Benchmark for KLiN2H4S2O6 (P21)

### Volume
| source | value | notes |
|---|---|---|
| r²SCAN | 11.68 Å³/atom | calculated |
| expt. | 11.78 Å³/atom | diffraction |